{"compound": "ordered Ta₀.₅Nb₁.₅VN₃", "space_group": "P3m1, no. 156", "method": "MACE-MPA-0 (machine-learned potential)", "volume per atom [Å^3/atom]": 10.3}
{"compound": "Sn2PbSi", "space_group": "Pmm2", "system": "+0.75% biaxial strain in the (001) plane", "method": "LAK", "strain-induced change in total energy [meV/atom]": 0.809, "mean biaxial stress (tension positive) [GPa]": 0.498}
{"compound": "WMoTe4", "space_group": "Pmmn", "system": "+1.5% uniaxial strain along [001]", "method": "LDA", "remark": "doubtful", "conduction-band effective mass [m_0]": 0.69}
{"compound": "CaCl2-type VO₂", "method": "GGA-PBEsol", "volume per atom [Å^3/atom]": 9.6, "measured": "VO2 (P21/c): volume = 9.84 Å³/atom (diffraction)"}
{"compound": "GeH", "space_group": "P4₂/mmc, no. 131", "method": "GGA-PBE", "density of states within about 0.2 eV of the Fermi energy [states/eV per atom]": 0.296, "Fermi velocity averaged over the Fermi surface [10⁵ m/s]": 10.94}
{"compound": "Au₂PbPSb", "space_group": "Amm2, no. 38", "system": "+2.4% uniaxial strain along [010]", "method": "PET-OMAD-S (machine-learned potential)", "strain-induced change in total energy [meV/atom]": 2.612, "tension-positive uniaxial stress [GPa]": 1.336}
{"compound": "ordered BaZr₀.₅Ti₀.₅O₃", "space_group": "P4/mmm, no. 123", "system": "+1% uniaxial strain along [001]", "method": "PET-OMat-S (machine-learned potential)", "volume per atom [Å^3/atom]": 14.3}
{"compound": "MgMnO₂", "space_group": "P3m1, no. 156", "method": "GGA-PBEsol", "remark": "not the ground state", "highest spin moment of any atom [μB]": 4.201, "Voigt–Reuss–Hill shear modulus [GPa]": 28.70, "Young's modulus (Voigt–Reuss–Hill average) [GPa]": 79.94, "second-order elastic constant C11 [GPa]": 163.8, "second-order elastic constant C12 [GPa]": 108.3, "second-order elastic constant C13 [GPa]": 106.8}
{"compound": "Ni₃Al₄", "space_group": "Cm, no. 8", "method": "r²SCAN", "density of states within about 0.2 eV of the Fermi energy [states/eV per atom]": 0.303}
{"compound": "IrPt₂NiSi₄", "space_group": "Pm, no. 6", "system": "+0.5% biaxial strain in the (010) plane", "method": "GGA-PBE", "density of states within about 0.2 eV of the Fermi energy [states/eV per atom]": 0.247}
{"compound": "SrZrO₂", "space_group": "R3m, no. 160", "method": "HSE06@PBE", "theoretical smallest direct gap [eV]": 1.112}
{"compound": "Ca₃Mn₂Zn₂P₄", "space_group": "C2/m, no. 12", "method": "GGA-PBE", "lattice constant a [angstrom]": 6.990, "cell length b [angstrom]": 4.066, "unit-cell parameter c [angstrom]": 15.37, "angle β between the conventional lattice vectors a and c [degrees]": 90.10}
{"compound": "Fe3NiO4", "space_group": "Pmmm", "method": "GGA-PBEsol", "lattice constant a [angstrom]": 3.005, "cell length b [angstrom]": 4.230, "unit-cell parameter c [angstrom]": 5.954, "ρ_calc [g/cc]": 6.369, "mean distance to the closest neighbouring atom [angstrom]": 2.107, "shortest O nearest-neighbour distance [angstrom]": 2.095}
{"compound": "AgCuBr2", "space_group": "P3m1", "method": "LDA", "remark": "without LO-TO splitting", "highest optical phonon frequency at Γ [cm-1]": 189}
{"compound": "cubic CsPbBr₃", "space_group": "Pm-3m, no. 221", "system": "-2.4% uniaxial strain along [111], other dimensions held", "method": "PBE+D3(BJ)", "strain-induced change in total energy [meV/atom]": 2.122, "tension-positive uniaxial stress [GPa]": -0.685}
{"compound": "ordered Y₃Sc₀.₅In₀.₅N₄", "space_group": "R-3m, no. 166", "method": "GGA-PBEsol", "ΔE_f [eV atom⁻¹]": -1.64}
{"compound": "MnFe₆Ni", "space_group": "P4/mmm, no. 123", "method": "MACE-MPA-0 (machine-learned potential)", "bulk elastic modulus [GPa]": 160}
{"compound": "ScVSe₂Te₂", "space_group": "P-6m2, no. 187", "method": "PBE+D3(BJ)", "lattice constant a [angstrom]": 3.426, "unit-cell parameter c [angstrom]": 13.62, "ρ_calc [g/cc]": 6.107, "mean distance to the closest neighbouring atom [angstrom]": 2.708, "shortest Sc nearest-neighbour distance [angstrom]": 2.899, "longest Sc bond length in the first coordination shell [angstrom]": 2.899}
{"compound": "TaRhRu₂", "space_group": "P4/mmm, no. 123", "method": "SevenNet-0 (machine-learned potential)", "volume per atom [Å^3/atom]": 14.9}
{"compound": "CaTiO₃", "space_group": "R-3, no. 148", "method": "GGA-PBEsol", "wavenumber of the lowest-lying optical phonon at the Brillouin zone centre (negative if imaginary) [cm-1]": 187.5, "average electronic part of the relative permittivity": 4.756, "n_∞ (orientational average)": 2.181, "optical birefringence (extraordinary minus ordinary)": -0.244, "measured": "CaTiO3 (Pnma): refractive index = 2.35 (average over directions); CaTiO3 (perovskite, Pnma): electronic permittivity = 6.3, size of the birefringence = 0.017 (at 589 nm)"}
{"compound": "TiWRuCu", "space_group": "P4mm", "method": "PET-OMat-S (machine-learned potential)", "second-order elastic constant C44 [GPa]": 111.3, "Poisson's ratio from the Hill-averaged bulk and shear moduli": 0.319, "longitudinal wave speed c_L in a polycrystal [km s⁻¹]": 5.165, "v_t (polycrystal) [km s⁻¹]": 2.663, "Debye temperature (elastic) [K]": 363.3}
{"compound": "TaCu", "space_group": "P4/mmm, no. 123", "method": "PW91", "remark": "doubtful: it includes the strain energy of another functional's geometry", "ΔE_f [eV atom⁻¹]": 0.12}
{"compound": "CoNiGeSi", "space_group": "Pmn2₁, no. 31", "system": "-3.6% biaxial strain in the (001) plane, other dimensions held", "method": "GGA-PBE", "density of states within about 0.2 eV of the Fermi energy [states/eV per atom]": 0.362, "strain-induced change in total energy [meV/atom]": 44.10, "mean biaxial stress (tension positive) [GPa]": -16.82}
{"compound": "Mo₂Ga₅", "space_group": "P4/mbm, no. 127", "system": "+1.8% shear strain between [100] and [001]", "method": "GGA-PBE", "density of states within about 0.4 eV of the Fermi energy [states/eV per atom]": 0.490, "strain-induced change in total energy [meV/atom]": 0.520, "shear component of the stress tensor [GPa]": 0.639}
{"compound": "ordered In₀.₅Al₀.₅N", "space_group": "P4/mmm, no. 123", "method": "MACE-MPA-0 (machine-learned potential)", "wavenumber of the lowest-lying optical phonon at the Brillouin zone centre (negative if imaginary) [cm-1]": -212.5}
{"compound": "Ta₅Pt₃Si₈", "space_group": "Pm, no. 6", "method": "PET-OMAD-S (machine-learned potential)", "remark": "without LO-TO splitting", "highest optical phonon frequency at Γ [cm-1]": 462}
{"compound": "WCu", "space_group": "Pmma, no. 51", "method": "LDA", "remark": "doubtful: it includes the strain energy of another functional's geometry", "ΔE_f [eV atom⁻¹]": 0.34}
{"compound": "InBi", "space_group": "Fm-3m, no. 225", "method": "GGA-PBEsol", "volume per atom [Å^3/atom]": 29.8, "measured": "InBi (P4/nmm): volume = 29.88 Å³/atom (diffraction)"}
{"compound": "hydrophilite (CaCl₂)", "method": "GW (G0W0 from LDA)", "theoretical energy gap [eV]": 8.35, "measured": "band gap = 10.5 eV (single crystal, XPS and quantum yield)"}
{"compound": "GdY", "space_group": "R-3m, no. 166", "method": "GGA-PBE", "remark": "not the ground state", "volume per atom [Å^3/atom]": 32.4}
{"compound": "ordered Cd₀.₂₅Mg₀.₇₅S", "space_group": "P3m1, no. 156", "method": "HSE06@PBE", "theoretical energy gap [eV]": 3.16}
{"compound": "AgZn", "space_group": "R-3m, no. 166", "method": "GGA-PBEsol", "ΔE_f [eV atom⁻¹]": -0.04, "measured": "AgZn (phase not stated): formation enthalpy = -14.2 kJ/mol, or -0.0737 eV/atom (298 K)"}